First-principles data

Pb2SbTe2 [#166]
functional: r2SCAN+rVV10
E_form: -0.34 eV/atom

Ba3WO3(BO3)2 [#160]
functional: r²SCAN
theoretical band gap: 2.82 eV

NaLa2OsO6 [#14]
functional: r²SCAN
E_form: -2.65 eV/atom

NaOH·2H2O [#25]
functional: r2SCAN+rVV10
density: 1.72 g cm⁻³
E_hull (compound itself excluded from the hull): 27 meV per atom
cohesive energy: 3.57 eV/atom

TlGeBr3 [Pnma]
functional: r2SCAN+rVV10
density: 5.60 g cm⁻³
E_hull (compound itself excluded from the hull): 24 meV per atom
cohesive energy: 2.90 eV/atom

Cd2P3I [#15]
functional: r²SCAN
atomic volume: 24.2 Å3/atom
expt.: Cd2P3I (Cc): volume 23.74 Å³/atom (diffraction)

LaFe2Ga2 [I4/mmm]
functional: GGA-PBE
density: 7.13 g cm⁻³
E_hull (compound itself excluded from the hull): 179 meV per atom
cohesive energy: 4.10 eV/atom
DOS at EF: 0.64 per eV per atom

Li2FeBr4 [#65]
functional: r²SCAN
density: 3.98 g cm⁻³
E_hull (compound itself excluded from the hull): 8 meV per atom
cohesive energy: 3.18 eV/atom